Simulation summary

α-AgGaO2 / HSE06 / volume per atom: 12.1 Å³/atom [experiment: AgGaO2 (Pna21): volume = 13.59 Å³/atom (293 K, diffraction)]
C28H30O2S2 (No. 2), at 3 gigapascals / r²SCAN+D3(BJ) / frequency of the lowest Γ-point optical mode (negative values denote imaginary frequencies): 48.99 1/cm